Calculated properties

[DFT (r2SCAN)] MoHf3Mg (space group #12): density ρ = 10.47 g/cm³, energy relative to competing phases = 47 meV/atom, E_coh per atom = 5.29 eV per atom, DOS at E_F = 0.79 per eV per atom
[rev-vdW-DF2] CuLa3S5 (space group #193): magnetic moment = 0.00 μB per atom
[DFT (r2SCAN)] PdCu2GeO5 (space group #194): largest atom-resolved magnetic moment = 0.77 μ_B, magnetisation μ_0M = 0.00 T, magnitude of the spin polarization at the Fermi level = 0.00 %, lowest energy among non-FM spin configurations, referenced to FM = -13 meV per magnetic atom
[hybrid DFT (HSE06)] MoPbRa2O6 (space group #12): volume = 16.5 A^3/atom
[spin-polarised G0W0 from HSE06] FeV(BO3)2 (space group P312): energy of the lowest unoccupied d state relative to the CBM (G0W0 on HSE06) = 0.00 eV
[DFT (r2SCAN)] ThLa2Si3O11 (space group #201): density ρ = 7.00 g/cm³, energy relative to competing phases = 208 meV/atom, E_coh per atom = 6.80 eV per atom
[DFT (r2SCAN)] W2Re10C7 (space group R-3m): volume = 11.3 A^3/atom
[r²SCAN+rVV10] CdZnSn2Sb4 (space group I-4): ΔE_f = -0.06 eV per atom
[DFT (r2SCAN)] TcLiO4 (space group #63): bulk modulus K = 29 GPa
[DFT (r2SCAN)] Ca7LaCo8N8 (space group P-4m2): bulk modulus K = 106 GPa
[r²SCAN+U] MoCuO3 (space group #15): stabilization energy of the best altermagnetic state over the best non-altermagnetic state = -233.7 meV per magnetic atom
[DFT (r2SCAN)] WRu4Sr8TeO24 (space group #10): elastic shear modulus = 53 GPa, Young's modulus E = 138 GPa
[r²SCAN+rVV10] Hg3As4O12Br2 (space group #2): volume = 13.7 A^3/atom
[r²SCAN+U] Ni2O5As (space group #15) (remark: the magnetic order is undecided): largest atom-resolved magnetic moment = 1.64 μ_B, magnetisation μ_0M = 0.39 T, magnitude of the spin polarization at the Fermi level = 100 %, lowest energy among non-FM spin configurations, referenced to FM = 2 meV per magnetic atom
[DFT (r2SCAN)] ordered Hf0.5Ti0.5Mn (space group #225): magnetic moment = 0.89 μB per atom
[r²SCAN+rVV10] Sc2Te3 (space group #166): volume = 30.0 A^3/atom; vs lab value: Sc2Te3 (Fddd): volume = 29.41 Å³/atom (298 K, diffraction)